BaSrPb2O6 (space group P4/mmm) by MACE-MPA-0 (machine-learned potential) -> lowest zone-centre optic mode frequency (negative when imaginary) -83.19 1/cm
CoAgTe4 (space group P21/c) by PET-OMat-S (machine-learned potential) -> mean atomic volume 24.7 Å3/atom
Ga4TeSeS2 (space group P3m1) by optB88-vdW -> computed band gap 0.30 eV
quartz (SiO2) (space group P3121) by non-SCC DFTB (tight binding) -> compression modulus 25 GPa [experimental value: bulk modulus 36.5 GPa (quartz, isotropic polycrystalline average)]
Fe2Ir2O7 (space group Fd-3m) by PBE+U -> net magnetization 0.73 μB per atom
MgZn7S6Se2 (space group P3m1), -3% biaxial strain in the (0001) plane by PET-OMat-S (machine-learned potential) -> mean atomic volume 20.5 Å3/atom
LiBS2 (space group P3m1), -1% uniaxial strain along [0001] by SevenNet-l3i5 (machine-learned potential) -> mean atomic volume 14.9 Å3/atom
KLaTi2O6 (space group Amm2), +1.2% shear strain between [001] and [100] by GGA-PBE -> mean nearest-neighbor separation 2.062 Å, minimum first-shell distance around Ti 1.893 Å, largest Ti–ligand distance in the first coordination shell 2.091 Å
Na2H3CO4F (space group P21/m), -1% biaxial strain in the (010) plane by HSE06@PBE -> computed band gap 7.20 eV
In2GaN3 (space group P3m1), +1.5% shear strain between [1-100] and [0001] by LDA -> E_strain 0.554 meV atom⁻¹, tangential stress 0.841 GPa
TiSi2O6 (space group C222), +3% shear strain between [001] and [100] by HSE06 -> computed lowest direct band-gap energy E_dir 5.924 eV
InAlS3 (space group Cm), -3% uniaxial strain along [010], other dimensions held by PBE+D3(BJ) -> lowest zone-centre optic mode frequency (negative when imaginary) 48.28 1/cm, ε∞ (isotropic average) 6.955, n_avg (long-wavelength limit, mean over directions) 2.637
CuAu-ordered InGaP2 (space group P-4m2) by HSE06@PBE -> computed lowest direct band-gap energy E_dir 1.482 eV [experimental value: Ga0.5In0.5P (alloy, F-43m): band gap 1.85 eV (direct)]
PbSiGe2 (space group P-4m2), P-4m2 order by optB88-vdW -> near-Fermi-level density of states (DOS, window half-width ≈ 0.4 eV) 0.133 states/eV per atom
In3AlN4 (space group Pm) by GFN1-xTB (tight binding) -> mean atomic volume 16.0 Å3/atom
MgGeN2 (space group R-3m), +2% biaxial strain in the (0001) plane by GGA-PBEsol -> relative change in the (0001) interplanar spacing -0.496 %
TaNbN2 (space group Amm2), -0.5% uniaxial strain along [100] by MACE-MPA-0 (machine-learned potential) -> E_strain 0.357 meV atom⁻¹, σ (uniaxial, tension positive) -2.100 GPa
Sb2Te3 (space group R-3m) by SevenNet-l3i5+D3(BJ) (machine-learned potential) -> mean atomic volume 31.4 Å3/atom [experimental value: volume 31.24 Å³/atom (diffraction)]
hexagonal CdTe by PET-OMAD-S (machine-learned potential) (remark: without LO-TO splitting) -> ω_max(Γ) 144 1/cm [experimental value: CdTe (F-43m): highest zone-centre phonon 141 cm⁻¹ (Raman scattering)]
In5P2AsSb2 (space group Cm) by r²SCAN -> cell parameter a 22.77 Å, unit cell dimension b 4.386 Å, unit-cell parameter c 6.203 Å, D_calc 5.318 g/cc, mean nearest-neighbor separation 2.629 Å, β (conventional cell) 105.8 deg
S (space group Pm-3m) by GGA-PBE -> mean atomic volume 17.4 Å3/atom [experimental value: S (Fddd): volume 25.78 Å³/atom (diffraction)]
cubic antiperovskite Fe3ZnC, +1.6% biaxial strain in the (001) plane, other dimensions held by GGA-PBEsol -> net magnetization 0.82 μB per atom
TaNbO5 (space group Pmc21), -3% uniaxial strain along [100] by SevenNet-0 (machine-learned potential) -> mean atomic volume 12.7 Å3/atom
HfVNb2N4 (space group P2/m), +1.6% biaxial strain in the (100) plane by LDA -> computed band gap 0.00 eV
AgAu7 (space group Fm-3m) by r²SCAN -> formation enthalpy -0.03 eV per atom
ScBN2 (space group P3m1) by GGA-PBE -> mean atomic volume 10.3 Å3/atom
TiZr2VN4 (space group P4mm) by MACE-MPA-0 (machine-learned potential) -> mean atomic volume 11.0 Å3/atom
ScMnGe2O7 (space group Cmme) by PBE+U -> mean atomic volume 11.0 Å3/atom
Mn6Zn2CSe (space group P4/mmm) by GGA-PBEsol -> mean atomic volume 13.6 Å3/atom
AuCu3-type YPd3 by GGA-PBEsol -> formation enthalpy -0.86 eV per atom [experimental value: formation enthalpy -316 kJ/mol (direct synthesis calorimetry)]
ScAlN2 (space group P3m1), on the lattice of GaAlN2 by HSE06 -> computed lowest direct band-gap energy E_dir 3.765 eV
Nb2S5 (space group Pbam) by LDA (remark: doubtful: the gap is so narrow that the bands may be inverted) -> electron effective mass m* 0.33 m0